Calculated properties

[DFT-r2SCAN] sodium zinc antimonide (space group P4/nmm), +2% (001) biaxial strain: density of electronic states g(E) within roughly 0.2 eV on either side of the Fermi level = 0.086 states/eV per atom, directionally averaged bare plasma frequency = 1.570 eV, Drude ħω_p (ab-plane component) = 1.876 eV, c-axis unscreened plasma energy = 0.595 eV, ⟨ρλ⟩ (orientational average) = 100.1 10⁻¹⁶ Ω m², basal-plane ρλ = 74.43 10⁻¹⁶ Ω m²
[PET-OMAD-S (machine-learned potential)] tantalum diphosphide (space group C2/m) (remark: without LO-TO splitting): highest optical phonon frequency at Γ = 420 1/cm
[DFT-PBEsol] BaV₂H₂ (space group P3̄m1): atomic volume = 16 Å³/atom
[DFT-PBEsol] B2 TiRu (space group Pm3̄m): maximum zone-centre phonon frequency ω_max of the modelled cell = 296.7 1/cm, Poisson's ratio νH in the Hill approximation = 0.288, polycrystalline longitudinal sound velocity = 6.665 km/s, vt (polycrystal) = 3.639 km/s, elastic-constant Debye temperature TD = 500.0 K
[DFT-PBEsol] hexagonal lanthana (space group P3̄m1) (remark: without LO-TO splitting): highest optical phonon frequency at Γ = 439 1/cm; vs experiment: highest zone-centre phonon = 408 cm⁻¹ (single crystal, Raman spectroscopy)
[DFT-PBEsol] c-boron nitride, at 8 gigapascals: atomic volume = 6 Å³/atom; vs experiment: BN (F-43m) at ambient pressure: volume = 5.91 Å³/atom (diffraction)
[DFT-PBEsol] ferroselite (iron diselenide), uniaxial strain ε = +2% along [001] (remark: without LO-TO splitting): highest optical phonon frequency at Γ = 319 1/cm
[DFT (LDA)] rock-salt cesium fluoride: atomic volume = 24 Å³/atom; vs experiment: volume = 27.11 Å³/atom (diffraction)